Simulation summary

compound	space group	system	experimental value	functional	remark	result
intermetallic TaCo₂	Cmmm, #65	-	-	WC	-	average DOS within approximately ±0.2 eV of the Fermi level 0.551 states/eV per atom
C₄H₆I₂N₂Zn	Cmcm, #63	-	volume = 17.37 Å³/atom (220 K, diffraction)	LDA	-	average volume per atom 15.5 A^3/atom
platinum cobalt oxide (PtCoO₂)	R3̄m, #166	+1.12% [11̄00]/[0001] shear strain	-	r²SCAN+rVV10+SOC	-	average DOS within approximately ±0.2 eV of the Fermi level 0.114 states/eV per atom
GaMo₂C MAX phase	-	ε = -2.4% along [0001], all other strain components zero	-	r2SCAN	-	average DOS within approximately ±0.2 eV of the Fermi level 0.518 states/eV per atom; E_strained − E_unstrained 7.452 meV/atom; applied uniaxial stress (σ > 0 for tension) -7.791 GPa
intermetallic V₅Pd	C2/m, #12	(001) in-plane biaxial strain of -2.25%	-	HSE06	-	calculated bandgap energy 0.00 eV
Sr3PtIn3Sn2	P-62m	-	-	PBEsol	-	heat of formation -0.64 eV atom⁻¹
cadmium zinc oxide (Cd₄ZnO₅)	R3m, #160	under an applied pressure of 8 GPa	-	r2SCAN	-	average volume per atom 14.5 A^3/atom
UCaO4	R-3m	-	-	r2SCAN	-	min. optical phonon freq. at Γ (imag. as negative) 161.3 cm⁻¹; ⟨ε_∞⟩ 5.633; mean long-wavelength refractive index 2.373; birefringence n_∥ − n_⊥ relative to the optic axis -0.307
TiO	Fm-3m	-	-	LDA	-	average DOS within approximately ±0.2 eV of the Fermi level 0.627 states/eV per atom; avg. Fermi velocity v_F 5.788 10⁵ m/s
MnCs₂F₂I₄	I4/mmm, #139	-	-	MACE-MPA-0 (machine-learned potential)	-	elastic modulus C11 6.38 GPa; elastic modulus C12 14.19 GPa; elastic modulus C13 2.60 GPa; elastic modulus C33 16.03 GPa; elastic modulus C44 -25.97 GPa
Y2CoCuO6	R-3	-	-	r2SCAN	doubtful	maximum site-projected spin moment 0.803 Bohr magnetons
indium tin antimonide (InSnSb)	F4̄3m, #216	-	-	r²SCAN+D3(BJ)	-	heat of formation 0.24 eV atom⁻¹